DFT results

CrGe2Li6Mg3O12 (space group Pm) by r2SCAN+U => min ω_opt(Γ) 103 1/cm
Ag2Ge3Hg3S6 (space group I-4m2) by r2SCAN+rVV10 => net magnetization 0.00 μ_B/atom
Cs5CuNi2Al2O10 (space group P1) by r2SCAN+U => D_calc 4.21 g cm⁻³, energy above the lowest-energy combination of other phases 44 meV per atom
BaCu3O4 (space group Cmmm), temperature: 300 by Boltzmann equation in r2SCAN+U => mode-averaged phonon linewidth normalized by frequency at 300 K in r2SCAN with a Hubbard U correction 2.6 %, relative contribution of phonon coherences to the lattice thermal conductivity at 300 K (BTE, r2SCAN+U) 6.46 %
Cu3In6SiTe13Tl (space group P1) by r2SCAN => net magnetization 0.00 μ_B/atom
As2Cl2Mg (space group P-3m1) by r2SCAN+rVV10 => shear modulus 16 GPa, Young's modulus (Y) 40 GPa
In2LiN2 (space group R-3m) by r2SCAN+rVV10 => theoretical smallest direct gap 0.64 eV
nickel tantalate (space group Pbcn) by r2SCANh => cell volume per atom 11.1 Å³ per atom [expt.: NiTa2O6 (P42/mnm): volume = 11.33 Å³/atom (diffraction)]